Computed values

In6Ga2As5Sb3 [Cm], P substituting for Sb (site 2 of 3), 1 in 6 by LDA (remark: doubtful: it includes the strain energy of another functional's geometry) → substitution energy -0.04 eV
orthorhombic beryllium silicon nitride, (010) surface plane, d<sub>slab</sub> = 14.4 Å by HSE12s → calculated smallest direct gap 5.136 eV
Fe<sub>8</sub>In [C2/m] by PBEsol → net moment 2.01 μB per atom
TlCuBiCl<sub>6</sub> [C2] by r2SCAN+rVV10 (remark: doubtful: it includes the strain energy of another functional's geometry) → energy of formation -1.04 eV per atom
Ti<sub>2</sub>MnFeRh<sub>2</sub>Al<sub>2</sub> [P-4m2], neutral Mn<sub>Rh</sub> (site 1 of 2), 32-atom simulation cell by r²SCAN (remark: doubtful) → density of states within about 0.4 eV of the Fermi level 0.436 states/eV per atom, spin polarisation near the Fermi level -72.00 %, net spin moment of the cell 5.892 μB, largest spin moment on one atom 2.311 μB
MgO2 [Pa-3] by rev-vdW-DF2 → calculated widest gap near the Fermi level 3.999 eV, calculated gap between filled and empty levels 3.999 eV [measured: MgO2 (Pa-3): optical gap = 4.41 eV (nanostructure, UV-Vis absorption)]
La<sub>6</sub>ZrO<sub>12</sub> [R-3], neutral V<sub>O</sub> (next to 1 Zr), 38-atom simulation cell by PBEsol → density of states within about 0.4 eV of the Fermi level 0.860 states/eV per atom
Rb<sub>2</sub>AgCoCl<sub>6</sub> [Fm-3m], Sn<sub>Co</sub>, sublattice concentration 1/4 by BEEF-vdW (remark: doubtful: the moment doesn't fit the electron count, so bands are partly filled on this k-mesh) → net spin moment of the cell 7.25 μB, largest spin moment on one atom 2.339 μB
Ni3In [P63/mmc], Fe substituting for Ni, 1 in 18 by PBEsol → density of states within about 0.4 eV of the Fermi level 1.066 states/eV per atom, spin polarisation near the Fermi level -22.48 %, net spin moment of the cell 5.463 μB, largest spin moment on one atom 2.784 μB
NiFe, (110) film, about 9 Å thick ({100} on the underlying cubic axes), with Cu for the outermost Fe by vdW-DF-cx → density of states within about 0.2 eV of the Fermi level 0.758 states/eV per atom, spin polarisation near the Fermi level -65.89 %, largest spin moment on one atom 2.582 μB
MgCdHg<sub>3</sub>Te<sub>5</sub> [Cm], As<sub>Te</sub> (next to 3 Cd and 1 Hg), sublattice concentration 1/15 by rSCAN → calculated gap between filled and empty levels 0.000 eV
PtPdSn<sub>4</sub> [P4/mmm], Cu<sub>Pt</sub>, sublattice concentration 1/4 by PBEsol → substitution energy 1.37 eV
B1 cadmium(II) sulfide, W<sub>Cd</sub>, sublattice concentration 1/16 by PBEsol (remark: doubtful: the moment doesn't fit the electron count, so bands are partly filled on this k-mesh) → net spin moment of the cell 3.231 μB, largest spin moment on one atom 1.732 μB
Ru<sub>2</sub>CoNi<sub>2</sub>Al<sub>5</sub> [P4/mmm], Fe<sub>Ru</sub>, sublattice concentration 1/8 by r2SCAN+rVV10 → density of states within about 0.4 eV of the Fermi level 0.397 states/eV per atom, spin polarisation near the Fermi level -1.89 %, net spin moment of the cell 5.074 μB, largest spin moment on one atom 2.686 μB
CaCu<sub>2</sub>Zn<sub>2</sub> [I4/mmm], (100) surface plane, d<sub>slab</sub> = 8.2 Å by HSE06 → work function 3.61 eV
Ti<sub>3</sub>TaGe<sub>2</sub>Si<sub>6</sub> [C222], neutral V<sub>Si</sub> (14-fold site), 24-atom supercell, elemental reference states by PBEsol → defect formation energy 2.69 eV
Pd<sub>4</sub>Cu<sub>3</sub>Ga<sub>2</sub> [P-3m1], (10-10) surface plane, d<sub>slab</sub> = 3.6 Å by HSE06 (remark: doubtful) → work function 4.55 eV
Hf2PdNi3Al2 [P-4m2], Fe substituting for Ni (site 2 of 3), 1 in 12 by PET-OMat-S (machine-learned potential) → substitution energy 0.54 eV
In3Ga2Al3P8 [Cm], Tl substituting for In (site 2 of 3), 1 in 6 by LDA (remark: doubtful: it includes the strain energy of another functional's geometry) → substitution energy 0.92 eV
InAl<sub>4</sub>AsSbP<sub>3</sub> [Cm] by PET-OMat-S (machine-learned potential) → energy of formation -0.41 eV per atom
LiFeHfTiO<sub>6</sub> [R3] by r²SCAN → elastic constant C44 49.69 GPa, largest spin moment on one atom 4.003 μB, energy of mixing from LiFeTi2O6 and LiFeHf2O6 in the R3 structure 2.694 meV/atom, Poisson's ratio (Hill average) 0.311, longitudinal speed of sound in a polycrystal 6.252 km/s, transverse speed of sound in a polycrystal 3.276 km/s
kusachiite (copper bismuthate), Si<sub>Cu</sub>, sublattice concentration 1/4 by HSE06 (remark: not the ground state; doubtful) → calculated widest gap near the Fermi level 1.332 eV [measured: undoped Bi2CuO4 (JCPDS 84-1969 phase, P4/ncc): band gap = 1.72 eV (powder, UV-vis diffuse reflectance)]
Ti2VGe2 [P4/mbm], neutral Ge-on-V antisite, 30-atom cell, from the pure elements by MS0 (remark: doubtful: it includes the strain energy of another functional's geometry) → defect formation energy 1.60 eV
ZrPdAs [P6<sub>3</sub>/mmc], Hf<sub>Zr</sub> (site 1 of 2), sublattice concentration 1/16 by r²SCAN → substitution energy 0.55 eV
IrNiSi [P4/nmm] by MS-B86bl → density of states within about 0.4 eV of the Fermi level 0.825 states/eV per atom
Cu<sub>2</sub>SnTe<sub>3</sub> [Cm], Bi<sub>Cu</sub>, sublattice concentration 1/10 by PET-MAD-S 1.6 (machine-learned potential) → substitution energy 1.37 eV
Mo<sub>2</sub>Ru<sub>3</sub>Ni<sub>3</sub> [P-6m2], Pt<sub>Ru</sub>, sublattice concentration 1/9 by r²SCAN → substitution energy -0.61 eV
CoSe2 [C2/m], (001) surface, 8.0 Å film by PBEsol+DMFT → largest lasting moment of a d shell in the paramagnet 0.289 μB, largest instantaneous moment of a d shell 1.445 μB, mass enhancement of the quasiparticles 1.395
Ti<sub>3</sub>VC<sub>2</sub>N<sub>2</sub> [Cm], (010) surface plane, d<sub>slab</sub> = 4.5 Å by PBEsol → density of states within about 0.2 eV of the Fermi level 0.435 states/eV per atom
titanium monoaluminide [Pmma] by r²SCAN → volume 16.2 Å³ per atom
InMnI<sub>3</sub>, (110) slab, around 8 Å in thickness, indices relative to the ordered structure's axes by HSE12 (remark: not the ground state) → ionization potential 6.51 eV
Ti<sub>2</sub>VO<sub>6</sub> [Pnnm], (010) surface plane, d<sub>slab</sub> = 9.9 Å by HSE06 → surface energy 0.86 J/m²